Computed values

According to r²SCAN+U, the strontium yttrium cobalt oxide Sr2YCoO5 in Pnma, #62 has a D_calc of 5.45 g/cm³ and a decomposition energy ΔE_d (compound minus competing phases) of 139 meV/atom.
According to r2SCAN, Mo2MnRu3Zn2 in Pn-3m has a maximum magnetic moment on an individual atom of 3.37 Bohr magnetons, a μ_0M_s of 0.00 T, an abs(P(E_F)) of 0.00 % and an energy change from FM to the most stable non-FM ordering of -111 meV per magnetic atom.
According to r2SCAN, the Co-Au compound Co3Au in P3, #143 has a formation enthalpy of 0.04 eV/atom.
According to r2SCAN, BaIrO3 in Pm-3m has a maximum magnetic moment on an individual atom of 0.33 Bohr magnetons, a μ_0M_s of 0.00 T, an abs(P(E_F)) of 0.00 % and an energy change from FM to the most stable non-FM ordering of -7.9 meV per magnetic atom. Experiment gives BaIrO3 (9-layer polytype, C2/m) a saturation moment per atom of 0.006 μB (5 K, magnetisation).